formula	space group	case	measured	theory	remark	result
Gd5Pt2Sb	I4/mcm	-	-	DFT-r2SCAN	-	bulk modulus 59 GPa
defect chalcopyrite ZnGa2Te4	I-4	-	-	G₀W₀@r2SCAN, before the exciton	-	theoretical G₀W₀ quasiparticle gap (excitonic effects neglected) 2.08 eV
chalcopyrite CuGaTe2	I-42d	neutral Cu vacancy	-	r2SCAN+rVV10	-	M_tot(with vacancy) − M_tot(pristine) 0.00 μB
LaAs2P3	P21/m, monoclinic	(100) surface	-	the study of adsorption in HSE06+D4 (starting from r2SCAN+rVV10's structures)	-	O* adsorption energy ΔE_ads (hybrid DFT, HSE06+D4) -0.19 eV; S* adsorption energy ΔE_ads (hybrid DFT, HSE06+D4) -0.64 eV; oxygen adsorption energy minus sulfur adsorption energy using HSE06 with the D4 dispersion correction 0.443 eV
CoNi3Si8	Pm-3m, cubic	-	-	DFT-r2SCAN	-	volume per atom 12.8 A^3/atom
D023 Pd3In	-	(114) surface	-	DFT-r2SCAN	-	work function 4.78 eV
orthorhombic perovskite CaHfO3	-	-	-	DFT-HSE06	-	net spin moment 0.00 μB/atom
Nb3V	Cmcm, orthorhombic	(130) surface	-	DFT-r2SCAN	-	work function 4.00 eV
SbB3O6	C2, monoclinic	-	-	DFT-r2SCAN	-	electronic contribution to the dielectric constant from r2SCAN 3.32
La2Pd6P3	P-62m, hexagonal	(11-20) surface	-	DFT-r2SCAN	-	E_surf 1.17 J/m^2
La3ZnN	Pnma, orthorhombic	-	-	DFT-r2SCAN	-	ρ_calc 6.37 g/cm3; E_compound − E_competing phases -35 meV per atom; cohesive energy (E_coh) 4.41 eV/atom; density of states at the Fermi level 0.39 per eV per atom
In5As3S3	Pmm2, orthorhombic	-	-	the Wannier-Mott model (on r2SCAN's masses and permittivity)	by the Wannier-Mott model	theoretical electron–hole binding energy counted in the optical gap E_opt 0.01 eV
LaGeBO5	P31, trigonal	-	-	an estimate of Ce³⁺'s light (r2SCAN+U ΔSCF and a learned potential's force constants)	-	estimated Ce³⁺ Stokes shift 0.82 eV; predicted full width at half maximum of each of the two Ce³⁺ emission sub-bands at 300 K 358 meV
ZnAlSiSb3	Cm, monoclinic	-	-	r2SCAN+rVV10	-	ρ_calc 4.82 g/cm3; E_compound − E_competing phases 49 meV per atom; cohesive energy (E_coh) 3.16 eV/atom
ordered CuGa0.5Al0.5Te2	I-4, tetragonal	-	-	HSE06+D3	-	formation energy -0.38 eV/atom
CaRhBi	Pnma, orthorhombic	(100) surface	-	r2SCAN+rVV10	-	E_surf 0.99 J/m^2
smirnite (Bi2O2(TeO3))	-	-	band gap = 3.21 eV	DFT-HSE06	-	theoretical direct band gap 3.14 eV; theoretical band gap in the presence of spin-orbit coupling 3.07 eV
TiFeCo4Si2	P4/mmm	-	-	DFT-r2SCAN	-	net spin moment 1.00 μB/atom
ordered Hf0.5Ti0.5N	P4/mmm, tetragonal	(110) surface	-	r2SCAN+rVV10	-	work function 2.38 eV
ordered Cd0.2Zn0.8S	R3m, rhombohedral	(11-20) surface	-	band alignment in G0W0 (on r2SCAN's bands)	-	ionization energy (G0W0) 7.03 eV; G0W0 electron affinity of the most stable surface 4.00 eV
ordered Sn0.25Si0.75	P-4m2, tetragonal	(102) surface	-	r2SCAN+rVV10	may be polar	E_surf 1.25 J/m^2
LaBiO4	C2/c, monoclinic	-	-	DFT-r2SCAN	-	ρ_calc 7.67 g/cm3; E_compound − E_competing phases 18 meV per atom; cohesive energy (E_coh) 5.09 eV/atom
Sr2ZnSn3	P63/mmc, hexagonal	-	-	DFT-r2SCAN	-	average formation energy E_f for a vacancy set 0.73 eV
GdBr2Cl	C2/m, monoclinic	(001) surface	-	r2SCAN+rVV10	-	E_surf 0.08 J/m^2